r²SCAN gives a La₃PtRh₂Sn₃(10-10) slab in P-62m, #189 (12.9 Å film) a density of states within about 0.2 eV of the Fermi level of 0.522 states/eV per atom.
HSE06 gives In substituting for V (4-fold site) in Sc2VO5 in I-4 (1 in 5) a calculated gap between filled and empty levels of 0.000 eV, a net spin moment of the cell of 3 μB and a largest spin moment on one atom of 0.789 μB.
r²SCAN gives Hg₇SeTe₆ in Cm, #8 a lattice constant a of 7.985 Å, a lattice constant b of 4.608 Å and a lattice constant c of 26.49 Å.
PBEsol predicts that AlFeMnMoV in R3m, #160 has a lowest optical phonon at the zone centre (negative if imaginary) of 236.7 cm⁻¹.
WC gives a BrO₂SrTl(001) slab in P2₁/m, #11 (16.4 Å film) (remark: doubtful: it includes the strain energy of another functional's geometry) a surface energy of 0.55 J/m².
HSE06 gives a LaSnZr₂(001) slab in Cmcm, #63 (6.6 Å film) (remark: doubtful: it includes the strain energy of another functional's geometry) a surface energy of 1.44 J/m².
HSE06 gives an Ag₂GeS₃(010) slab in Imm2, #44 (11.6 Å film) a calculated band gap of 1.19 eV. Measurements on Ag2GeS3 (Cmc21) find an optical gap of 2.04 eV (extrapolated as for an indirect gap, at an unstated temperature, by diffuse reflectance, on a polycrystalline sample).
HSE06 gives a Cd₂STe(010) slab in Pmc2₁, #26 (7.5 Å film) an electron affinity of 3.96 eV.